{"formula": "CdCaOSe", "sg": "P63mc, no. 186", "xc": "MS1", "volume per atom [Å³ per atom]": 21.5}
{"formula": "Zr2Hf2O", "sg": "P-3m1, no. 164", "xc": "r2SCAN meta-GGA", "volume per atom [Å³ per atom]": 18.7}
{"formula": "Cd2ZnMn6V3", "sg": "Cmmm, no. 65", "xc": "r2SCAN meta-GGA", "remark": "doubtful", "volume per atom [Å³ per atom]": 15.4}
{"formula": "ordered Ge0.625Si0.375", "sg": "R3m, no. 160", "case": "+2.4% uniaxial strain along [11-20]", "xc": "r2SCAN meta-GGA", "volume per atom [Å³ per atom]": 22.0}
{"formula": "VFe4Pd", "sg": "F-43m", "xc": "OFR2", "remark": "doubtful", "volume per atom [Å³ per atom]": 12.0}
{"formula": "Lu5C", "sg": "R-3m, no. 166", "xc": "PET-OMAD-S (machine-learned potential)", "volume per atom [Å³ per atom]": 23.5}
{"formula": "V2B3", "sg": "Cmcm, no. 63", "case": "+2% biaxial strain in the (001) plane", "xc": "SOGGA11", "volume per atom [Å³ per atom]": 9.0, "observed": "unstrained V2B3 (Cmcm): volume = 8.41 Å³/atom (diffraction)"}
{"formula": "half-Heusler SnPdHf", "xc": "r2SCAN meta-GGA", "volume per atom [Å³ per atom]": 21.0, "observed": "volume = 20.83 Å³/atom (diffraction)"}
{"formula": "GaIr2Zr", "sg": "I4/mmm, no. 139", "xc": "HSE12s", "volume per atom [Å³ per atom]": 15.6}
{"formula": "rutile VO2", "case": "at 2.5 GPa", "xc": "MS-PBEl", "volume per atom [Å³ per atom]": 9.9, "observed": "VO2 (P42/mnm) at ambient pressure: volume = 9.77 Å³/atom (diffraction)"}
{"formula": "Rb3InH6", "sg": "Fm-3m", "xc": "r2SCAN meta-GGA", "volume per atom [Å³ per atom]": 19.4}
{"formula": "Ir5Pt3", "sg": "P4/mmm", "case": "at 7.5 GPa", "xc": "HSE06 hybrid DFT", "volume per atom [Å³ per atom]": 14.1}